Q: What does r²SCAN+U shifted to the HSE06 gap give for K3CoO3 (P63/m)?
A: The n_∞ is 1.69, the electronic contribution to the dielectric constant is 2.85, the real part of the complex refractive index at 589 nm is 1.74, the long-wavelength Δn is 0.179, the Δn at 589 nm is 0.217 and the V_d is 19.

Task: estimate the r²SCAN+rVV10 shifted to the HSE06 gap result for BaIn2P2 (P63/mmc).
Answer: n_∞ 3.27, electronic contribution to the dielectric constant 10.7, real part of the complex refractive index at 589 nm 4.04, long-wavelength Δn 0.233, Δn at 589 nm 0.587 and direct-transition absorption onset at α = 1 × 10⁴ cm⁻¹ 1.07 eV

Task: estimate the r²SCAN shifted to the HSE06 gap result for Cs2ReClF6 (C2/m, #12).
Answer: n_∞ 1.58, electronic contribution to the dielectric constant 2.50, real part of the complex refractive index at 589 nm 1.57, long-wavelength Δn 0.045, Δn at 589 nm 0.062 and direct-transition absorption onset at α = 1 × 10⁴ cm⁻¹ 1.84 eV

Q: What does r²SCAN shifted to the HSE06 gap + SOC give for Cs2SrPuO6 (Fm-3m, #225)?
A: The n_∞ is 2.04, the electronic contribution to the dielectric constant is 4.15, the real part of the complex refractive index at 589 nm is 2.24, the direct-transition absorption onset at α = 1 × 10⁴ cm⁻¹ is 2.11 eV, the theoretical offset of the absorption onset above the band gap is 0.02 eV and the direct-transition absorption onset at α = 10 × 10⁴ cm⁻¹ is 3.90 eV.

Task: estimate the r²SCAN shifted to the HSE06 gap result for MnInAlS4 (Imma).
Answer: n_∞ 2.45, electronic contribution to the dielectric constant 6.01, real part of the complex refractive index at 589 nm 2.59, long-wavelength Δn 0.026, Δn at 589 nm 0.037 and direct-transition absorption onset at α = 1 × 10⁴ cm⁻¹ 2.76 eV

Q: What does r²SCAN shifted to the HSE06 gap give for post-aragonite BaCO3?
A: The n_∞ is 1.74, the electronic contribution to the dielectric constant is 3.03, the real part of the complex refractive index at 589 nm is 1.76, the long-wavelength Δn is 0.162, the Δn at 589 nm is 0.171 and the V_d is 60.
Measurements on BaCO3 (witherite, Pnma) find a refractive index of 1.6 (powder, pigment, direction-averaged) and a size of the birefringence of 0.148 (single crystal, at 589 nm).

Task: estimate the r²SCAN shifted to the HSE06 gap result for Na2ZnAsH (P21/m, #11).
Answer: n_∞ 2.56, electronic contribution to the dielectric constant 6.53, real part of the complex refractive index at 589 nm 2.92, long-wavelength Δn 0.328, Δn at 589 nm 0.636 and direct-transition absorption onset at α = 1 × 10⁴ cm⁻¹ 2.24 eV

Task: estimate the r²SCAN+U shifted to the HSE06 gap result for CuFe3(PO4)4 (Pm, #6).
Answer: n_∞ 2.06, electronic contribution to the dielectric constant 4.25, real part of the complex refractive index at 589 nm 2.11, long-wavelength Δn 0.377, Δn at 589 nm 0.813 and direct-transition absorption onset at α = 1 × 10⁴ cm⁻¹ 1.63 eV

Q: What does r²SCAN+rVV10 shifted to the HSE06 gap give for K3HoAc2Se6 (C2/m, #12)?
A: The n_∞ is 2.20, the electronic contribution to the dielectric constant is 4.86, the real part of the complex refractive index at 589 nm is 2.33, the long-wavelength Δn is 0.109, the Δn at 589 nm is 0.143 and the V_d is 13.

Q: What does r²SCAN+rVV10 shifted to the HSE06 gap give for Ba2MgS2Cl2 (I4/mmm, #139)?
A: The n_∞ is 1.98, the electronic contribution to the dielectric constant is 3.91, the real part of the complex refractive index at 589 nm is 2.03, the long-wavelength Δn is 0.012, the Δn at 589 nm is 0.010 and the V_d is 25.

Task: estimate the r²SCAN+rVV10 shifted to the HSE06 gap result for C6H4Au2Cl6N2S2 (C2/c, #15).
Answer: n_∞ 1.99, electronic contribution to the dielectric constant 3.94, real part of the complex refractive index at 589 nm 2.09, long-wavelength Δn 0.556, Δn at 589 nm 0.667 and direct-transition absorption onset at α = 1 × 10⁴ cm⁻¹ 2.56 eV

Q: What does r²SCAN+rVV10 shifted to the HSE06 gap give for Ag5AlCl8 (I-4m2)?
A: The n_∞ is 1.78, the electronic contribution to the dielectric constant is 3.17, the real part of the complex refractive index at 589 nm is 1.82, the long-wavelength Δn is 0.007, the Δn at 589 nm is 0.015 and the V_d is 25.

Task: estimate the r²SCAN shifted to the HSE06 gap result for Rb2LiRhF6 (Fm-3m, #225).
Answer: n_∞ 1.58, electronic contribution to the dielectric constant 2.49, real part of the complex refractive index at 589 nm 1.59, V_d 63, direct-transition absorption onset at α = 1 × 10⁴ cm⁻¹ 4.64 eV and theoretical offset of the absorption onset above the band gap 0.24 eV

Q: What does r²SCAN+rVV10 shifted to the HSE06 gap give for KHoZnSe3 (Cmcm, #63)?
A: The n_∞ is 2.33, the electronic contribution to the dielectric constant is 5.43, the real part of the complex refractive index at 589 nm is 2.46, the long-wavelength Δn is 0.116, the Δn at 589 nm is 0.149 and the V_d is 13.

Q: What does r²SCAN shifted to the HSE06 gap give for Ca2ZnAs2 (Cmc21)?
A: The n_∞ is 3.00, the electronic contribution to the dielectric constant is 9.03, the real part of the complex refractive index at 589 nm is 3.53, the long-wavelength Δn is 0.045, the Δn at 589 nm is 0.135 and the direct-transition absorption onset at α = 1 × 10⁴ cm⁻¹ is 1.77 eV.

Q: What does r²SCAN shifted to the HSE06 gap give for Sc2GeO5 (C2/c, #15)?
A: The n_∞ is 1.85, the electronic contribution to the dielectric constant is 3.42, the real part of the complex refractive index at 589 nm is 1.88, the long-wavelength Δn is 0.020, the Δn at 589 nm is 0.020 and the V_d is 45.

Task: estimate the r²SCAN shifted to the HSE06 gap + SOC result for Fr2TlScF6 (Fm-3m, #225).
Answer: n_∞ 1.66, electronic contribution to the dielectric constant 2.75, real part of the complex refractive index at 589 nm 1.68, V_d 43, direct-transition absorption onset at α = 1 × 10⁴ cm⁻¹ 6.00 eV and theoretical offset of the absorption onset above the band gap 0.08 eV

Task: estimate the r²SCAN+rVV10 shifted to the HSE06 gap result for P2S7 (P-1).
Answer: n_∞ 2.37, electronic contribution to the dielectric constant 5.62, real part of the complex refractive index at 589 nm 2.52, long-wavelength Δn 0.331, Δn at 589 nm 0.408 and V_d 10

Task: estimate the r²SCAN shifted to the HSE06 gap result for Ba3Er4O9 (R32, #155).
Answer: n_∞ 1.93, electronic contribution to the dielectric constant 3.74, real part of the complex refractive index at 589 nm 1.97, long-wavelength Δn 0.029, Δn at 589 nm 0.034 and V_d 37

Task: estimate the r²SCAN+rVV10 shifted to the HSE06 gap result for ordered Rb2Te0.5Se0.5 (P4/mmm, #123).
Answer: n_∞ 1.85, electronic contribution to the dielectric constant 3.41, real part of the complex refractive index at 589 nm 1.96, long-wavelength Δn 0.005, Δn at 589 nm 0.007 and direct-transition absorption onset at α = 1 × 10⁴ cm⁻¹ 2.96 eV

Q: What does r²SCAN shifted to the HSE06 gap + SOC give for K4CaU3O12 (Im-3m, #229)?
A: The n_∞ is 1.95, the electronic contribution to the dielectric constant is 3.80, the real part of the complex refractive index at 589 nm is 2.00, the V_d is 23, the direct-transition absorption onset at α = 1 × 10⁴ cm⁻¹ is 3.62 eV and the theoretical offset of the absorption onset above the band gap is 0.18 eV.

Q: What does r²SCAN+rVV10 shifted to the HSE06 gap give for NaCeBrCl4 (C2/m, #12)?
A: The n_∞ is 1.84, the electronic contribution to the dielectric constant is 3.40, the real part of the complex refractive index at 589 nm is 1.97, the long-wavelength Δn is 0.079, the Δn at 589 nm is 0.111 and the direct-transition absorption onset at α = 1 × 10⁴ cm⁻¹ is 2.78 eV.

Task: estimate the r²SCAN shifted to the HSE06 gap result for GeO2 (C2/c, #15).
Answer: n_∞ 1.51, electronic contribution to the dielectric constant 2.27, real part of the complex refractive index at 589 nm 1.52, long-wavelength Δn 0.015, Δn at 589 nm 0.016 and V_d 50
Experimentally, GeO2 (P42/mnm) has an electronic permittivity of 4.4 (along c). Experimentally, GeO2 (amorphous) has a refractive index of 1.606 (fused). Experimentally, GeO2 (hexagonal, P3121) has a size of the birefringence of 0.04.

Q: What does r²SCAN+U shifted to the HSE06 gap give for CrTcF6 (C2/m, #12)?
A: The n_∞ is 1.97, the electronic contribution to the dielectric constant is 3.87, the real part of the complex refractive index at 589 nm is 2.47, the long-wavelength Δn is 0.225, the Δn at 589 nm is 0.768 and the direct-transition absorption onset at α = 1 × 10⁴ cm⁻¹ is 1.76 eV.

Q: What does r²SCAN shifted to the HSE06 gap give for Sr2CaV2O8 (R-3m, #166)?
A: The n_∞ is 1.96, the electronic contribution to the dielectric constant is 3.83, the real part of the complex refractive index at 589 nm is 2.00, the long-wavelength Δn is 0.032, the Δn at 589 nm is 0.033 and the V_d is 32.

Task: estimate the r²SCAN shifted to the HSE06 gap + SOC result for Cs2In2Bi2O (C2/m, #12).
Answer: n_∞ 3.38, electronic contribution to the dielectric constant 11.4, real part of the complex refractive index at 589 nm 3.08, long-wavelength Δn 1.244, Δn at 589 nm 0.519 and direct-transition absorption onset at α = 1 × 10⁴ cm⁻¹ 0.43 eV

Task: estimate the r²SCAN shifted to the HSE06 gap result for Pb3Cu3(PO4)4 (C2/c, #15).
Answer: n_∞ 1.81, electronic contribution to the dielectric constant 3.29, real part of the complex refractive index at 589 nm 1.85, long-wavelength Δn 0.067, Δn at 589 nm 0.077 and V_d 30

Task: estimate the r²SCAN+rVV10 shifted to the HSE06 gap result for C13H9ClOS (P21, #4).
Answer: n_∞ 1.95, electronic contribution to the dielectric constant 3.82, real part of the complex refractive index at 589 nm 2.09, long-wavelength Δn 0.002, Δn at 589 nm 0.091 and V_d 7.0

Task: estimate the r²SCAN shifted to the HSE06 gap result for Li2CrTi2S6 (C2/m, #12).
Answer: n_∞ 2.99, electronic contribution to the dielectric constant 8.95, real part of the complex refractive index at 589 nm 2.76, long-wavelength Δn 0.719, Δn at 589 nm 1.062 and direct-transition absorption onset at α = 1 × 10⁴ cm⁻¹ 1.43 eV

Q: What does r²SCAN shifted to the HSE06 gap give for Ac2CuGaO6 (P4/mmm, #123)?
A: The n_∞ is 2.70, the electronic contribution to the dielectric constant is 7.30, the real part of the complex refractive index at 589 nm is 3.77, the long-wavelength Δn is 0.440, the Δn at 589 nm is 1.516 and the direct-transition absorption onset at α = 1 × 10⁴ cm⁻¹ is 2.26 eV.

Task: estimate the r²SCAN+rVV10 shifted to the HSE06 gap result for ordered Cs0.25Na0.5Li0.25Cl (Cmcm, #63).
Answer: n_∞ 1.61, electronic contribution to the dielectric constant 2.59, real part of the complex refractive index at 589 nm 1.63, long-wavelength Δn 0.008, Δn at 589 nm 0.009 and V_d 50

Q: What does r²SCAN shifted to the HSE06 gap give for LiAlS2 (Pna21)?
A: The n_∞ is 2.03, the electronic contribution to the dielectric constant is 4.12, the real part of the complex refractive index at 589 nm is 2.09, the long-wavelength Δn is 0.015, the Δn at 589 nm is 0.018 and the V_d is 27.